DFT results

formula  symmetry  system  method  V/N [Å³/atom]  experimental value
AlGaN6Sc4  C2/m  -  DFT-PBEsol  10.5  -
CoLaO3  Imma  -  CHGNet 0.3.0 (machine-learned potential)  11.9  CoLaO3 (Pm-3m): volume 11.15 Å³/atom (diffraction)
stannite Cu2GeHgS4  I-42m  -2% biaxial strain in the (001) plane  DFT (r2SCAN)  19.6  unstrained Cu2GeHgS4 (I-42m): volume 19.84 Å³/atom (diffraction)
C5Ge2Nb3Si4  Cm  -  MACE-MPA-0 (machine-learned potential)  12.7  -